Computed values

- TaFeCoPb (space group F4̄3m): DFT-r2SCAN volume per atom 15.0 Å^3/atom
- stannite Cu₂CdGeTe₄: DFT-PBEsol volume per atom 28.0 Å^3/atom
- Sn₂HfGeN₄ (space group Cm): r²SCAN+D3(BJ)-ATM volume per atom 15.2 Å^3/atom
- InGaAlN₃ (space group P6₃mc): DFT-PBEsol volume per atom 12.4 Å^3/atom
- Sc₂O₃ (scandium sesquioxide) (space group R3̄): PET-OMAD-S (machine-learned potential) volume per atom 12.2 Å^3/atom [experiment: Sc2O3 (Ia-3): volume 11.92 Å³/atom (diffraction)]
- ordered Mg₀.₈Hg₀.₂S₀.₂Se₀.₈ (space group R3m): DFT-r2SCAN volume per atom 26.2 Å^3/atom
- Ba₃Lu₄O₉ (space group R3), uniaxially strained by +0.75% along [11̄00]: PET-OMat-S (machine-learned potential) volume per atom 16.4 Å^3/atom [experiment: unstrained Ba3Lu4O9 (R3): volume 16.24 Å³/atom (diffraction)]
- beta-cristobalite SiO2 (space group I-42d): rigid-ion Morse (force field) (remark: doubtful) volume per atom 17.0 Å^3/atom [experiment: SiO2 (P3221): volume 12.55 Å³/atom (diffraction)]